First-principles data

* CoNi (P-6m2), double counting: fixed, kelvin: 600: PBEsol+DMFT at 600 K with a fixed double counting spectral weight on magnetic ions normalised to the total at the poorer edge of the DMFT energy gap, assigned 0 if there is no gap or a broad band sets it 0.0 %
* LuRu2In (Fm-3m): r2SCAN meta-GGA magnetization M 0.10 μ_B/atom
* Pd2CdAs (Cmcm): r2SCAN meta-GGA formation energy from the elements -0.34 eV/atom
* iridium(V) fluoride (C2221): r2SCAN meta-GGA highest magnetic moment on any atom 0.84 Bohr magnetons, Js 0.00 T, energy change from FM to the most stable non-FM ordering -1 meV per magnetic atom
* Hg3SO4 (P-1): r2SCAN+D4 magnetization M 0.00 μ_B/atom
* URhPtGaSi (P4/nmm): r2SCAN meta-GGA volume per atom 17.6 Å^3/atom
* Rb2PtS2 (Immm): DFT (PBE) density 5.24 g/cm3, decomposition energy (negative if stable) -74 meV atom⁻¹, energy of cohesion 3.56 eV/atom
* KLi2MnF6 (P-1), element: Mn: PBEsol+U+V (U and V by linear response) DFT+U+V bandgap Eg (PBEsol functional) 1.76 eV
* K2PtAs2 (Cmcm): r2SCAN+rVV10 volume per atom 26.6 Å^3/atom
* Cs3Co2O5 (C2/m): r2SCAN+U calculated band gap Eg 1.33 eV
* gallium mononitride (P3m1): r2SCANh calculated direct gap Eg^dir 2.48 eV, density 6.16 g/cm3 [experiment: GaN (P63mc): density 6.15 g/cm³ (298 K); GaN (wurtzite, P63mc): band gap 3.4 eV (at Γ)]
* Fr2HfCl6 (P-31m): HSEsol magnetization M 0.00 μ_B/atom
* K3Si5B11 (Cm): r2SCAN+rVV10 density 2.41 g/cm3, decomposition energy (negative if stable) 83 meV atom⁻¹, energy of cohesion 5.08 eV/atom
* MnFe(CO3)2 (P2/c): r2SCAN meta-GGA highest magnetic moment on any atom 4.24 Bohr magnetons, Js 0.00 T, energy change from FM to the most stable non-FM ordering -19 meV per magnetic atom
* AgAuHgP2 (Cmcm): r2SCAN+rVV10 density 8.96 g/cm3, decomposition energy (negative if stable) 10 meV atom⁻¹, energy of cohesion 3.05 eV/atom, density of states at the Fermi level 0.00 per eV per atom
* AgSr2AuO4 (C2/m): HSE06 hybrid DFT volume per atom 15.7 Å^3/atom
* Cs2MnPdCl6 (R-3m): r2SCAN+U+rVV10 formation energy from the elements -1.67 eV/atom
* V4W3 (I4/mmm): r2SCAN meta-GGA density 12.49 g/cm3, energy of cohesion 6.14 eV/atom, density of states at the Fermi level 1.03 per eV per atom
* NaPS3 (Cc): r2SCAN meta-GGA volume per atom 24.4 Å^3/atom
* Ba(OH)Cl·H2O (P21/m): r2SCAN meta-GGA formation energy from the elements -1.74 eV/atom
* ZnNiCo3O8 (Cm): r2SCAN+U calculated band gap Eg 0.89 eV
* Bi4TeSe5 (Pm): optB86b-vdW density 7.53 g/cm3, decomposition energy (negative if stable) 2 meV atom⁻¹
* Zr3Pd2Si3 (Cmcm): DFT (PBE) volume per atom 17.0 Å^3/atom
* Hg3Al2Te6 (C2): r2SCAN+rVV10 density 6.48 g/cm3, decomposition energy (negative if stable) 15 meV atom⁻¹, energy of cohesion 2.58 eV/atom
* CoAuO2 (R-3m), no spin: r2SCAN+U modulus of elasticity in shear 76.3 GPa, E 205 GPa
* NbCoBe4 (P-6m2): r2SCAN meta-GGA formation energy from the elements -0.20 eV/atom
* kagome-staircase nickel orthovanadate: r2SCAN+U formation energy from the elements -1.90 eV/atom
* CoPd2F9 (C2): r2SCAN+U density 4.90 g/cm3, decomposition energy (negative if stable) 38 meV atom⁻¹
* manganese(II) tantalate (P42/mnm): r2SCAN+rVV10 volume per atom 11.7 Å^3/atom [experiment: MnTa2O6 (Pbcn): volume 11.71 Å³/atom (diffraction)]
* CsRh3Pb3 (R-3m): r2SCAN meta-GGA magnetization M 0.00 μ_B/atom
* sodium rhenate(VII) (I41/amd): r2SCAN+rVV10 volume per atom 14.9 Å^3/atom
* Li2PdSb (F-43m): r2SCAN meta-GGA density 6.30 g/cm3, decomposition energy (negative if stable) -18 meV atom⁻¹, energy of cohesion 3.15 eV/atom, density of states at the Fermi level 0.31 per eV per atom